Crystal & Space group & Case & Functional & Remark & Result \\
\hline
o-B$_{12}$C$_{2}$Mg & - & - & r2SCAN & - & computed bandgap 2.4 eV \\
FeGeIrRu & F$\bar{4}$3m, #216 & (110) facet, slab: large & r2SCAN & - & r²SCAN ΔE$_{ads}$(F) -0.62 eV \\
Hf2GeSi3 & Pmmn & pH: 7 & a Pourbaix diagram (r2SCAN, with tabulated energies of ions and oxides) & - & Pourbaix decomposition energy at pH 7 and 0 V 3.75 eV per atom; dissolved plus gaseous atom fraction on an O- and H-free basis (pH = 7, E = 0 V) 33 %; volume ratio of oxygen-containing solid products to the parent phase at pH 7 and 0 V 1.3 \\
Sr4ThB10C10 & P4/m & (001) surface & r2SCAN & on the Sr4Th side of (001), next to Th & r2SCAN CH$_{4}$(g) dissociative chemisorption barrier 0.56 eV; activation barrier E$_{a}$ for CH$_{4}$(ads) dissociation calculated with the r2SCAN functional 0.65 eV; energy of the CH$_{4}$ dissociation transition state with the r2SCAN functional 0.56 eV; r2SCAN energy of CH$_{4}$ fragments coadsorbed on neighboring sites -1.16 eV \\
Rb7Ce3GdMnS12 & C2 & - & r2SCAN+rVV10 & - & shear modulus G 20 GPa; Young's modulus (Y) 51 GPa \\
CuLiO$_{2}$ & C2/m, #12 & - & r2SCAN+U+rVV10 & - & E$_{f}$ -1.2 eV per atom \\
Br$_{2}$Cl$_{4}$K$_{2}$PbSn & P2$_{1}$/c, #14 & - & G0W0 with spin-orbit coupling & - & computed bandgap 3.2 eV \\
sodium dihydrogen phosphate & P2$_{1}$/c, #14 & - & r2SCAN & - & bulk modulus K 36 GPa \\
Ca$_{2}$MoO$_{4}$ & Pbam, #55 & - & HSE06 & - & computed E$_{g}$^dir 1.92 eV; crystal density 4.51 g cm⁻³; decomposition energy (negative if stable) 35 meV per atom \\
Al$_{2}$Ni$_{3}$Si & P4/mmm, #123 & - & r2SCAN & - & E$_{f}$ -0.6 eV per atom \\
BiKNiO$_{6}$Te & Pc, #7 & - & r2SCANh & - & net magnetic moment μ 0.0 Bohr magnetons per atom \\
Cd$_{7}$Ga$_{5}$N$_{12}$Zr$_{20}$ & P3m1, #156 & - & r2SCAN & - & average volume per atom 16 Å³/atom \\
C$_{3}$NbSnYZr$_{2}$ & P6$_{3}$mc, #186 & (10$\bar{1}$2) facet & r2SCAN & - & E$_{surf}$ 1.9 J/m2 \\
C$_{2}$MoV & P6$_{3}$/mmc, #194 & - & r2SCAN & - & bulk modulus K 330 GPa \\
GeMoO$_{24}$P$_{6}$Ti$_{2}$ & R3, #146 & - & r2SCAN+U+rVV10 & - & average volume per atom 13 Å³/atom \\
Ba$_{2}$H$_{4}$Pt & Pnma, #62 & (001) facet & r2SCAN+rVV10 & - & E$_{surf}$ 0.6 J/m2 \\